Computed values

CsAgAu2Se2 (space group No. 12) by r2SCAN+rVV10 shifted to the HSE06 gap -> principal refractive index at 589 nm (axis inclined 29° to c) 2.55, refractive index at 589 nm in a direction 32° from the a axis 2.70, index of refraction along b at a wavelength of 589 nm 2.82
Ga8SbAs7 (space group No. 216), antimony-121 Mössbauer spectra by DFT-r2SCAN -> Sb IS vs. InSb 1.19 mm/s, Sb quadrupole coupling constant 0.00 mm/s
Cs3RbAg2P2 (space group No. 6) by r2SCAN+rVV10 shifted to the HSE06 gap -> calculated onset energy in excess of the band gap Eg 0.25 eV, photon energy at which the direct absorption coefficient reaches 10 μm⁻¹ 2.33 eV, optical absorption coefficient for vertical transitions at a wavelength of 589 nm 1.9 per μm, ideal solar conversion efficiency of a 0.5 micron thick PV cell without phonon-assisted absorption 23.1 %
C19H11Cl2MnN3 (space group No. 2) by r2SCAN+rVV10 -> mean atomic spin moment of manganese including its induced spin density 5 Bohr magnetons
Cs3Rb2TlBr6 (space group No. 12) by r2SCAN+rVV10 -> Bader partial charge averaged over Cs sites 0.83 e, Bader partial charge averaged over Rb sites 0.84 e, Bader partial charge averaged over Tl sites 0.68 e, Bader partial charge averaged over Br sites -0.81 e
La3Sb3N (space group No. 12) by r2SCAN+rVV10 -> La 5d partial density of states at the Fermi level per eV per La atom 0.23, La 4f partial density of states at the Fermi level per eV per La atom 0.045, Sb 5s partial density of states at the Fermi level per eV per Sb atom 0.025, Sb 5p partial density of states at the Fermi level per eV per Sb atom 0.32, N 2p partial density of states at the Fermi level per eV per N atom 0.035
Y3AgGa3Ge2 (space group P-62m) by DFT-r2SCAN -> mean imaginary part of the interband dielectric function from 800 to 2500 nm 39
La2Ni4CuGe3 (space group No. 115) by DFT-r2SCAN -> Cu 3d PDOS per atom integrated over occupied states 9.7, band center ε_3d − EF of occupied Cu states -2.92 eV, Ge 4s PDOS per atom integrated over occupied states 1.4, band center ε_4s − EF of occupied Ge states -8.91 eV, Ge 4p PDOS per atom integrated over occupied states 3.1, band center ε_4p − EF of occupied Ge states -3.08 eV
NaTlPb2I6 (space group R3) by r2SCAN+rVV10 -> calculated E_gap 2.48 eV
Gd3N2S (space group No. 164) by DFT-r2SCAN -> magnetic moment per atom 1.19 μB per atom
Cs3Na2PuCl9 (space group No. 164) by r2SCAN+U -> occupied Cl 3p band center relative to the valence band maximum -1.79 eV
Ba3SiI2 (space group No. 70) by r2SCAN+rVV10 -> Ba 5p PDOS per atom integrated over occupied states 6.0, occupied Ba 5p band center relative to the valence band maximum -14.00 eV, Si 3p PDOS per atom integrated over occupied states 4.5, occupied Si 3p band center relative to the valence band maximum -0.44 eV, I 5p PDOS per atom integrated over occupied states 5.7, occupied I 5p band center relative to the valence band maximum -4.64 eV
CuC8H16S4Br (space group I4) by r2SCAN+rVV10 shifted to the HSE06 gap -> photon energy at which the direct absorption coefficient reaches 1 μm⁻¹ 4.04 eV, calculated onset energy in excess of the band gap Eg 0.15 eV, photon energy at which the direct absorption coefficient reaches 10 μm⁻¹ 5.34 eV, optical absorption coefficient for vertical transitions at a wavelength of 589 nm 0.00 per μm, ideal solar conversion efficiency of a 0.5 micron thick PV cell without phonon-assisted absorption 0.0 %
Nb3CoB7 (space group No. 63) by DFT-r2SCAN -> nearest-neighbour B–B distance 1.70 Å, shortest Co–B bond length 2.15 Å, shortest Nb–B bond length 2.38 Å
SrBiMn2O6 (space group No. 107) by r2SCAN+U -> magnetic moment per atom 0.70 μB per atom
LiTi2Cl6 (space group No. 12) by r2SCAN+U+rVV10 -> magnetic moment per atom 0.33 μB per atom
Sc3Cu2Ge4 (space group No. 12) by DFT-r2SCAN -> atomic volume 17.0 A^3/atom
BaSr3Au (space group No. 221) by DFT-r2SCAN -> reflectivity (450 nm) 47 %, reflectivity (550 nm) 61 %, reflectivity (633 nm) 58 %, reflectivity (650 nm) 58 %
HfCo4Ir (space group No. 216) by DFT-r2SCAN -> enthalpy of formation -0.29 eV/atom
LaPdAlN (space group P4/nmm) by DFT-r2SCAN -> average Bader volume per La atom 21.1 Å3, average Bader volume per Pd atom 24.6 Å3, average Bader volume per Al atom 6.6 Å3, average Bader volume per N atom 17.6 Å3
La2AuAl (space group No. 123) by DFT-r2SCAN -> optical dielectric constant (real part, 633 nm) -6.4, imaginary permittivity ε″ at 633 nm 22
Y6AgSe4 (space group No. 63) by r2SCAN+rVV10 -> product of resistivity and electron mean free path along the least favourable axis 36.7 ×10⁻¹⁶ Ω m²
perovskite CuSeO3 by DFT-r2SCAN -> Bader partial charge averaged over Cu sites 1.24 e, Bader partial charge averaged over Se sites 2.09 e, Bader partial charge averaged over O sites -1.11 e
KBC4N4 (space group No. 88) by DFT-r2SCAN -> principal component of the electric field gradient at the potassium site -0.79 ×10²¹ V/m², (Vxx − Vyy)/Vzz at the K site 0.00, magnitude of the K quadrupole coupling constant 1.16 MHz, highest K NQR frequency 0.578 MHz, principal component of the electric field gradient at the boron site 0.021 ×10²¹ V/m², (Vxx − Vyy)/Vzz at the B site 0.00
Na2CaPuCl8 (space group P2/m) by r2SCAN+U -> E_above_hull 34 meV atom⁻¹, ρ 3.00 g/cm³
CsSnF3 (space group No. 62) by DFT-r2SCAN -> calculated Eg^dir 4.14 eV, calculated band-gap energy (incl. SOC) 4.10 eV
Rb2NaZn2H5C4O14 (space group No. 14) by r2SCAN+rVV10 -> enthalpy of formation -1.59 eV/atom
CrSBr (space group No. 59) by r2SCAN+rVV10 -> B/G ratio 1.30, longitudinal elastic wave velocity (vl) 4.06 km/s, shear-wave speed cs 2.50 km/s, mean sound speed 2.76 km/s, TD 293 K, amorphous limit of the lattice thermal conductivity 0.64 W/(m·K); vs measured: Debye temperature 245 K (single crystal, calorimetric, T^3 term of specific heat)
C14H19IN2 (space group No. 2) by DFT-HSE06 -> calculated Eg^dir 4.62 eV, calculated band-gap energy (incl. SOC) 4.38 eV, calculated SOC-corrected minimum direct gap 4.38 eV
MgAu2Al (space group No. 123) by DFT-r2SCAN -> product of resistivity and electron mean free path along the least favourable axis 9.79 ×10⁻¹⁶ Ω m²
Bi2S6O21 (space group No. 2) by r2SCAN+SOC -> valence-band spin-splitting energy 0.00 meV, valence-band spin-splitting coefficient α 0.00 eV Å, conduction-band spin splitting 0.00 meV, linear spin-splitting coefficient of the conduction band 0.00 eV Å
FrLiAm2O4 (space group No. 63) by DFT-r2SCAN -> DOS at EF 0.23 per eV per atom